Calculated properties

At the r2SCAN+U ΔSCF, scaled to measurement level, LiSrGaN<sub>2</sub> [P-1] shows an estimated energy of Ce³⁺'s lowest 4f-5d absorption of 1.90 eV.
At the r2SCAN+U ΔSCF, scaled to measurement level, ordered Sr<sub>0.25</sub>Ca<sub>0.75</sub>Lu<sub>2</sub>O<sub>4</sub> [Pmc2<sub>1</sub>] shows an estimated energy of Ce³⁺'s lowest 4f-5d absorption of 2.90 eV.
At the r2SCAN+U ΔSCF, scaled to measurement level, NaGdSi2N4 [I-4] shows an estimated energy of Ce³⁺'s lowest 4f-5d absorption of 2.96 eV.
At the PBEsol ΔSCF, scaled to measurement level, Gd<sub>3</sub>O(CO<sub>3</sub>)<sub>3</sub>(OH) [P31c] shows an estimated energy of Ce³⁺'s lowest 4f-5d absorption of 3.74 eV.
According to r2SCAN+U ΔSCF, scaled to measurement, La3GdO4Cl4 [Pmm2] has an estimated energy of Ce³⁺'s lowest 4f-5d absorption of 3.90 eV.
According to PBEsol ΔSCF, scaled to measurement, eringaite (calcium scandium silicate) has an estimated energy of Ce³⁺'s lowest 4f-5d absorption of 2.62 eV.
At the PBEsol ΔSCF, scaled to measurement level, calcium silicon nitride (CaSiN<sub>2</sub>) [Pbca] shows an estimated energy of Ce³⁺'s lowest 4f-5d absorption of 2.60 eV.
At the r2SCAN+U ΔSCF, scaled to measurement level, La<sub>3</sub>AlO<sub>6</sub> [Cmc2<sub>1</sub>] shows an estimated energy of Ce³⁺'s lowest 4f-5d absorption of 3.05 eV.